{"compound": "cubic RbNiF3", "space_group": "Pm-3m", "method": "AM05", "largest single-site spin moment (m_max) [μB]": 1.477}
{"compound": "Mg₂AuGaSe₄(100) slab", "space_group": "I4̄2m", "system": "film thickness 5.9 Å", "method": "HSE06", "E_surf [J m⁻²]": 0.51}
{"compound": "Mg₂Zn₃S₄Te(112̄0) slab", "space_group": "R3m", "system": "film thickness 3.9 Å", "method": "HSE06", "E_vac − E_CBM [eV]": 3.04}
{"compound": "VW₂GeSi₅", "space_group": "Fmm2", "method": "PBEsol+DMFT", "largest screened d-shell local moment in the paramagnetic phase [μB]": 0.251, "largest instantaneous d-shell moment m_inst [μB]": 1.811, "mass enhancement factor": 1.141}
{"compound": "CaZnF₅", "space_group": "C2/c", "system": "Cd_{Zn} center, substituted fraction x = 1/4", "method": "N12", "remark": "doubtful: it includes the strain energy of another functional's geometry", "substitutional energy [eV]": 0.80}
{"compound": "Zr4AuGaN2", "space_group": "P-6m2", "system": "(11-20) surface, 4.9 Å film", "method": "r2SCAN", "calculated energy gap [eV]": 0.00}
{"compound": "ZrVSnSe₆", "space_group": "Cm", "system": "nanosheet, 1 monolayer", "method": "rVV10", "net magnetic moment μ [μ_B/atom]": 0.12}
{"compound": "BaSrBiAt(112̄0) slab", "space_group": "R3m", "system": "film thickness 5.0 Å", "method": "rMS-RPBEl", "calculated energy gap [eV]": 1.32}
{"compound": "alpha-BaCu₂Se₂(001) slab", "system": "film thickness 21.3 Å", "method": "PBEsol", "avg. NN distance r_NN [Å]": 2.555, "slab thickness between the outermost nuclei [Å]": 19.60, "minimum interatomic distance [Å]": 2.331}
{"compound": "Cu3Au-type MnNi₃", "system": "Mo_{Mn} center, substituted fraction x = 1/8", "method": "r2SCAN", "DOS within ~0.4 eV of E_F [states/eV per atom]": 0.639, "spin polarization P close to the Fermi level [%]": -17.48, "total spin magnetic moment of the cell [μB]": 39.48, "largest single-site spin moment (m_max) [μB]": 3.684}
{"compound": "SrCuNiP₂(100) slab", "space_group": "I4̄m2", "system": "film thickness 12.0 Å", "method": "r2SCAN", "WF [eV]": 3.41}
{"compound": "Al₆As₅Sb", "space_group": "C222", "system": "neutral Sb_{Al} center (next to 4 As), simulation box of 24 atoms", "method": "HSE06", "calculated largest E_g near the Fermi energy [eV]": 0.489, "calculated electronic gap between occupied and empty levels [eV]": 0.000}
{"compound": "In₅GaP₆", "space_group": "P1", "system": "Si_{P} center (site 2 of 3), substituted fraction x = 1/18", "method": "r2SCAN+SOC", "substitutional energy [eV]": 1.93}
{"compound": "CoNi3Al3", "space_group": "Imm2", "system": "(100) surface, 5.3 Å film", "method": "HSE06", "remark": "doubtful: the cells may be in different spin or electronic states, so their differences needn't come from the stated change", "WF [eV]": 4.11}
{"compound": "Ba₄SrInAl₅", "space_group": "P6̄m2", "method": "optB88-vdW", "DOS within ~0.4 eV of E_F [states/eV per atom]": 0.653}
{"compound": "K₂Pb₂AsSb", "space_group": "P3m1", "system": "Se_{Sb} center, substituted fraction x = 1/4", "method": "PBEsol", "remark": "doubtful", "substitutional energy [eV]": -0.69}
{"compound": "YbCo₂", "space_group": "Fd3̄m", "system": "neutral Co_{Yb} center, Co-rich case, periodic cell with 24 atoms", "method": "r2SCAN", "remark": "doubtful: it includes the strain energy of another functional's geometry", "ΔE_f [eV]": 0.66}
{"compound": "Ba2SrIn2As2P2", "space_group": "Cm", "method": "HSE06", "calculated energy gap [eV]": 1.01}
{"compound": "Mg2SiO4", "space_group": "P-3m1", "system": "Ni substituting for Mg (site 2 of 2), 1 in 12", "method": "PBEsol", "total spin magnetic moment of the cell [μB]": 2, "largest single-site spin moment (m_max) [μB]": 1.553}
{"compound": "Pd₃Te₂", "space_group": "R32", "method": "SG4", "calculated energy gap [eV]": 0.00}
{"compound": "InGaSSe", "space_group": "P3m1", "system": "nanosheet, 2-layer-thick film", "method": "HISS", "calculated direct band gap [eV]": 2.417, "harmonic average of the effective mass of holes over crystal directions [m₀]": 4.053}
{"compound": "BiSbSe₃", "space_group": "Pmn2₁", "system": "nanosheet, 1 monolayer", "method": "SG4", "calculated direct band gap [eV]": 0.926}
{"compound": "BaIn₃Bi(100) slab", "space_group": "I4mm", "system": "film thickness 7.3 Å", "method": "r2SCAN", "remark": "doubtful: the cells may differ in a second way, such as a distortion that only some of them made, so their differences needn't come from the stated change", "DOS within ~0.2 eV of E_F [states/eV per atom]": 0.462}
{"compound": "Hf2Ta5MoC6", "space_group": "P1", "system": "neutral Ta vacancy (site 4 of 5), 28-atom cell, from the pure elements", "method": "MACE-MPA-0 (machine-learned potential)", "ΔE_f [eV]": 4.75}
{"compound": "Fe10GaAl5", "space_group": "C2", "system": "neutral Al-on-Fe antisite (14-fold site), 32-atom cell", "method": "PBEsol", "mean radial displacement of the defect's first coordination shell (positive outward) [Å]": 0.017, "maximum host-atom displacement Δr_max [Å]": 0.118}
{"compound": "TaPtAl", "space_group": "F-43m", "system": "(110) surface, 10.6 Å film", "method": "PBEsol", "E_surf [J m⁻²]": 2.59}
{"compound": "Cs₂MgBr₄(100) slab", "space_group": "I4/mmm", "system": "film thickness 13.4 Å", "method": "HSE06", "valence band maximum below the vacuum level [eV]": 6.17}
{"compound": "KMgTlSiTe₄", "space_group": "I222", "system": "Br_{Te} center, substituted fraction x = 1/16", "method": "r2SCAN", "total spin magnetic moment of the cell [μB]": 1, "largest single-site spin moment (m_max) [μB]": 0.325}
{"compound": "M-YTaO4", "space_group": "C2/c", "method": "vdW-DF-cx", "atomic volume [A^3/atom]": 12.2, "expt.": "YTaO4 (P2/c): volume 12.22 Å³/atom (diffraction)"}
{"compound": "Cu₂ZnSnS₄", "space_group": "C2", "method": "r2SCAN0", "calculated energy gap [eV]": 2.34}
{"compound": "YRuZn₂", "space_group": "I4/mmm", "method": "r2SCAN+SOC", "DOS within ~0.4 eV of E_F [states/eV per atom]": 0.356}
{"compound": "BaMnCoP2", "space_group": "I-4m2", "system": "(100) surface, 3.8 Å film", "method": "r2SCAN", "avg. NN distance r_NN [Å]": 2.404, "slab thickness between the outermost nuclei [Å]": 4.805, "minimum interatomic distance [Å]": 2.131}